DFT results

Crystal & Space group & Functional & Remark & Formation enthalpy [eV/atom] & lab value \\
\hline
Pt2GeSi & P4/mmm & r2SCAN meta-GGA & - & -0.06 & - \\
KTaO$_{3}$ & #38 & SevenNet-l3i5 (machine-learned potential) & - & -2.67 & KTaO3 (perovskite, Pm-3m): formation enthalpy = -1408 kJ/mol (powder, calorimetry) \\
IrSi & #216 & r2SCAN meta-GGA & doubtful: it includes the strain energy of another functional's geometry & -0.22 & IrSi (Pnma): formation enthalpy = -133.89 kJ/mol \\
CaPbTi2O6 & P4/mmm & MACE-MPA-0+D3(BJ) (machine-learned potential) & - & -2.91 & - \\